Within r2SCAN with independent particles and HSE06's gap, at long wavelengths, Cs3TlMo2O8 [P-3m1] (gap: HSE06, wavelength: 589, thickness: 500) is found to have a long-wavelength refractive index (IPA) of 1.82 and a Δn(ω→0) in the IPA of 0.025. Within r2SCAN with independent particles and HSE06's gap, at long wavelengths, LuYO3 [Cm] (gap: HSE06, wavelength: 589, thickness: 500) is found to have a long-wavelength refractive index (IPA) of 1.96 and a Δn(ω→0) in the IPA of 0.043. Within r2SCAN with independent particles and HSE06's gap, at long wavelengths, LuBiO3 [Pnma] (gap: HSE06, wavelength: 589, thickness: 500) is found to have a long-wavelength refractive index (IPA) of 2.28 and a Δn(ω→0) in the IPA of 0.064. Within r2SCAN+rVV10 with independent particles and HSE06's gap, at long wavelengths, ScHCl2 [P63/mmc] (gap: HSE06, wavelength: 589, thickness: 500) is found to have a long-wavelength refractive index (IPA) of 2.10 and a Δn(ω→0) in the IPA of 0.160. GaRhI6 [F222] (gap: HSE06, wavelength: 589, thickness: 500) was studied in r2SCAN+D4 with independent particles and HSE06's gap, at long wavelengths, where its long-wavelength refractive index (IPA) equals 2.60 and its Δn(ω→0) in the IPA equals 0.110. ordered K2.5Na0.5P [P-6m2] (gap: G0W0, wavelength: 589, thickness: 500) was studied in r2SCAN+rVV10 with independent particles and G0W0's gap, at long wavelengths, where its long-wavelength refractive index (IPA) equals 2.38 and its Δn(ω→0) in the IPA equals 0.061. Within r2SCAN+rVV10 with independent particles and HSE06's gap, at long wavelengths, Al3RhO6 [R-3] (gap: HSE06, wavelength: 589, thickness: 500) is found to have a long-wavelength refractive index (IPA) of 1.99 and a Δn(ω→0) in the IPA of 0.001. CsCdBr3 [Imma] (gap: HSE06, wavelength: 589, thickness: 500) was studied in r2SCAN+rVV10 with independent particles and HSE06's gap, at long wavelengths, where its long-wavelength refractive index (IPA) equals 1.94 and its Δn(ω→0) in the IPA equals 0.001. In the lab, CsCdBr3 (P63/mmc) shows a refractive index of 1.76 (at 1000 nm, quoted in a review table).